First-principles data

## Mg3Nb6O11 in P-3m1, (10-10) in-plane biaxial strain of +1.5%
r2SCAN meta-GGA results
volume: 12.0 Å³ per atom
experiment: unstrained Mg3Nb6O11 (P-3m1): volume = 11.80 Å³/atom (diffraction)

## Ge2SSe3Sn2 in I4/mmm, under 3 GPa pressure
SCAN results
volume: 23.0 Å³ per atom

## PSc5Se4 in I4/m, -0.8% uniaxial deformation along [100]
r2SCAN meta-GGA results
volume: 20.1 Å³ per atom

## Cr4Mo2V3 in P-3m1, under 5 GPa pressure
MACE-MPA-0 (machine-learned potential) results
volume: 12.9 Å³ per atom

## L12 AuCu3 in Pm-3m
MS2 results
volume: 12.6 Å³ per atom
experiment: volume = 13.08 Å³/atom (diffraction)

## I2Zn in R-3m
MACE-MPA-0+D3(BJ) (machine-learned potential) results
volume: 30.9 Å³ per atom

## LiNaO2Zn in P3m1, -1.2% uniaxial deformation along [0001]
r2SCAN meta-GGA results
volume: 10.6 Å³ per atom

## Hg2Pb5Se2Te5 in R3m
MACE-MPA-0 (machine-learned potential) results
volume: 32.4 Å³ per atom

## AlCuS2 in R3m
LAK results
volume: 19.2 Å³ per atom
experiment: AlCuS2 (I-42d): volume = 18.57 Å³/atom (diffraction)

## F2H2OV2 in C2/c
DFT (PBEsol) results
volume: 10.7 Å³ per atom

## dimorphite (As4S3) in Pnma, +1% biaxial strain in the (001) plane
r²SCAN+D3(BJ) results
volume: 26.6 Å³ per atom
experiment: unstrained As4S3 (Pnma): volume = 26.28 Å³/atom (diffraction)

## Cu3LuP2 in P-3m1
rev-vdW-DF2 results
volume: 14.5 Å³ per atom

## FeTl3 in P42/mnm
DFT (PBEsol) results
volume: 23.3 Å³ per atom

## Y3Ir2AgIn3 in P-62m, at 8 GPa
optB88-vdW results
volume: 20.4 Å³ per atom

## Hf8Zn in I4/mmm
r2SCAN meta-GGA results
volume: 21.3 Å³ per atom

## CaGa4Mg in P6/mmm
DFT (PBEsol) results
volume: 19.4 Å³ per atom